When La2IrIn8 (P4/mmm, tetragonal) (+3.6% equibiaxial strain in (001)) is calculated with vdW-DF-cx, the mean atomic volume is 25.6 Å3/atom. Measurements on unstrained La2IrIn8 (P4/mmm) find a volume of 24.79 Å³/atom (293 K, diffraction).
We ran HSE on ordered Mg0.5Zn0.5Te (P3m1, trigonal) (+2% equibiaxial strain in (0001)) and found that its computed electronic band gap is 1.90 eV.
We ran DFT-LDA on PtNiSi (F-43m, cubic) (remark: without LO-TO splitting) and found that its highest-frequency Γ mode without LO–TO splitting is 291 cm-1.
When wurtzite InAs (P63mc) is calculated with DFT-LDA, the lowest optical-branch frequency at the BZ center (negative for an imaginary mode) is 37.40 cm-1.
When Ag2AuSn (P3m1, trigonal) is calculated with RPBE, the mean atomic volume is 21.0 Å3/atom.
When Ta2Al3C4 (P63/mmc, hexagonal) is calculated with GGA-PBE, the mean atomic volume is 11.3 Å3/atom.
We ran MACE-MPA-0 (machine-learned potential) on ordered PbZr0.5Ti0.5O3 (R3m, rhombohedral) and found that its mean atomic volume is 14.1 Å3/atom.
We ran GGA-PBE on NiAs-type MnSe (-2% equibiaxial strain in (0001)) and found that its highest spin moment of any atom is 3.881 Bohr magnetons, its strain energy is 5.843 meV/atom and its half-trace of the in-plane stress tensor (compression negative) is -2.024 GPa.
We ran PBE+U on BaTiO3 (Pm, monoclinic) and found that its computed min. direct gap is 2.416 eV. In experiments on BaTiO3 (P4mm), the smallest direct gap is 3.05 eV (298 K, optical absorption).
When ordered Mg0.5Hg0.5S (R3m, rhombohedral) (ε_[11-20] = -2.4%, uniaxial) is calculated with PBE+D3, the mean atomic volume is 24.2 Å3/atom.
We ran r²SCAN on TaW2Mo3C6 (P3m1, trigonal) and found that its near-Fermi-level density of states (DOS, window half-width ≈ 0.4 eV) is 0.267 states/eV per atom.
When MgCu2 (I4/mmm, tetragonal) (ε_[100] = -3%, uniaxial) is calculated with PBE+D3(BJ), the computed electronic band gap is 0.00 eV. Measurements on unstrained MgCu2 (Fd-3m) find a band gap of 0 eV (metallic, no gap).
We ran r²SCAN on Au4N3Br2Cl (C2, monoclinic) (remark: doubtful) and found that its average distance from each atom to its closest neighbor is 2.157 Å and its minimum distance from N to its nearest neighbors is 2.000 Å.
When ordered Cs0.5Li0.5TaO3 (Fm-3m, cubic) is calculated with GGA-PBEsol, the conduction-band effective mass is 0.39 m₀.
When TaNbO5 (Pmn21, orthorhombic) (ε_[001] = +2%, uniaxial) is calculated with PET-MAD-S 1.6 (machine-learned potential), the strain energy is 3.661 meV/atom and the uniaxial stress (tension positive) is 4.157 GPa.
When Ru4GeP (P4mm) is calculated with GGA-PBEsol (remark: doubtful: the average over energy may be far from the value at the Fermi level itself, and can even change the other way), the near-Fermi-level density of states (DOS, window half-width ≈ 0.2 eV) is 1.042 states/eV per atom.
We ran rev-vdW-DF2 on ordered SnS0.25Se0.75 (Pm, monoclinic) (ε_[001] = +1%, uniaxial) and found that its longest Sn–X distance (X = first-shell neighbor) is 2.824 Å and its mean ε_trans is -0.178 %.
When matlockite-type BaFI (P4/nmm) is calculated with GGA-PBE (remark: without LO-TO splitting), the highest-frequency Γ mode without LO–TO splitting is 239 cm-1.
We ran DFT-LDA on Fe2CoNi (P2/m) and found that its net magnetization is 1.93 Bohr magnetons per atom.
When PbAl2ZrO6 (P4/mmm, tetragonal) (pressure: 8 GPa) is calculated with GGA-PBEsol, the unit-cell parameter a is 3.652 Å, the cell length c is 7.371 Å, the volumetric mass density is 7.574 g cm⁻³, the average distance from each atom to its closest neighbor is 1.968 Å, the minimum distance from Pb to its nearest neighbors is 2.582 Å and the longest Pb–X distance (X = first-shell neighbor) is 2.784 Å.
When ordered Sc0.5In0.25Al0.25N (P2/m, monoclinic) is calculated with DFT-LDA (remark: without LO-TO splitting), the highest-frequency Γ mode without LO–TO splitting is 694 cm-1.
We ran GGA-PBEsol on KBiTi2O6 (I-42m, tetragonal) (remark: without LO-TO splitting) and found that its highest-frequency Γ mode without LO–TO splitting is 782 cm-1.
We ran SevenNet-l3i5 (machine-learned potential) on MgCuZn2O4 (P3m1, trigonal) and found that its G_VRH is 27.56 GPa, its Hill-averaged Young's modulus is 76.54 GPa, its second-order elastic constant C11 is 171.8 GPa, its second-order elastic constant C12 is 115.3 GPa, its second-order elastic constant C13 is 91.52 GPa and its second-order elastic constant C33 is 122.0 GPa.
When Si2GeO6 (C2) (+3% biaxial strain in the (001) plane) is calculated with HSE06@PBE, the computed min. direct gap is 6.564 eV.
When Y3Cr3Co5Sn4 (P63mc) is calculated with GGA-PBE, the highest spin moment of any atom is 2.540 Bohr magnetons.
We ran GGA-PBE on BaNaP6 (Cm) and found that its near-Fermi-level density of states (DOS, window half-width ≈ 0.2 eV) is 0.188 states/eV per atom.
We ran SevenNet-0 (machine-learned potential) on CoSi2 (Cmce, orthorhombic) and found that its heat of formation is -0.42 eV/atom. In experiments on CoSi2 (Fm-3m), the formation enthalpy is -24.6 kcal/mol (298 K).
We ran GGA-PBEsol on Cd2ZnS2Se (Imm2, orthorhombic) (ε_[010] = -3.6%, uniaxial) and found that its longest Zn–X distance (X = first-shell neighbor) is 2.453 Å and its mean ε_trans is 1.208 %.
When rock-salt InSb (Fm-3m) is calculated with r²SCAN, the B_0 is 55 GPa. When InSb (zincblende, F-43m) is measured, the bulk modulus is 47 GPa.
When Hf2ZrTiO8 (I-4) is calculated with r2SCAN+D3(BJ), the mean atomic volume is 10.9 Å3/atom.
When HfWO4 (P4/mmm, tetragonal) (ε_[001] = +0.75%, uniaxial) is calculated with SCAN, the near-Fermi-level density of states (DOS, window half-width ≈ 0.2 eV) is 0.667 states/eV per atom.
When Bi2O2Se (I4/mmm, tetragonal) (+3.6% equibiaxial strain in (110)) is calculated with PET-OMAD-S (machine-learned potential), the lowest optical-branch frequency at the BZ center (negative for an imaginary mode) is -38.77 cm-1.